ordered In0.25Ga0.25Al0.5N (I-4), (100) face, 6.8 Å slab by GGA-PBEsol -> VBM depth below vacuum 4.8 eV
RuTa (R-3m), (11-20) face, 8.7 Å slab by GGA-PBE -> workfunction 4.0 eV
rock-salt ScN (Fm-3m), (001) surface, 11.2 Å film by GGA-PBEsol -> mean distance to the closest neighbouring atom 2.184 angstrom, slab thickness between the outermost nuclei 8.828 angstrom, shortest nearest-neighbor distance 2.162 angstrom
BP (Imm2), neutral B vacancy, 32-atom supercell at -1.2% equibiaxial strain parallel to (110), B-rich growth conditions by MACE-MPA-0 (machine-learned potential) -> E_form 2.3 eV
CdO, (10-10) film, about 12 Å thick, with copper in place of the outermost cadmium by vdW-DF-C09 -> workfunction 5.7 eV
Sn2SiGeO8 (Pmmm) by GGA-PBE -> harmonic mean of the directional hole effective masses 1.743 m_0
Cu2LaGe2 (I4/mmm), (100) face, 8.4 Å slab by GGA-PBEsol -> mean distance to the closest neighbouring atom 2.550 angstrom, slab thickness between the outermost nuclei 6.592 angstrom, shortest nearest-neighbor distance 2.381 angstrom
PtPd2NiSi2Ge2 (Pm) by GGA-PBE -> volume 15 Å^3/atom
HfGe2 (Cmcm), (001) surface, 3.8 Å film by PET-OMat-S (machine-learned potential) -> surface energy σ 1.2 J m-2
SnCuMn2 (Ama2), (100) face, 8.6 Å slab by PET-OMat-S (machine-learned potential) -> surface energy σ 1.0 J m-2
SnNaP (P6_3mc), (11-20) face, 9.8 Å slab by GGA-PBE -> VBM depth below vacuum 3.8 eV
alpha-PbO2 (Pbcn), (100) surface, 7.6 Å film by HSE -> conduction band minimum below the vacuum level 7.3 eV
Al4Ni3 (C2/m), (001) face, 9.0 Å slab by RPBE (remark: doubtful: it includes the strain energy of another functional's geometry) -> surface energy σ 1.4 J m-2
ZrAsBr (P3m1) by HSEsol -> calculated smallest direct gap 2.276 eV
ordered Ge0.8Si0.2 (C2/m), (100) face, 11.6 Å film with H-terminated surfaces by GGA-PBE -> calculated smallest direct gap 1.062 eV; vs observed: Ge0.8Si0.2 (hexagonal (lonsdaleite, 2H) random alloy, P63/mmc): band gap = 0.57 eV (nanostructure, 4 K, photoluminescence)
ordered NiGe0.25Si0.75 (Pm), neutral interstitial C atom, 32-atom host supercell, chemical potentials taken from the elemental phases by GGA-PBE -> E_form 2.9 eV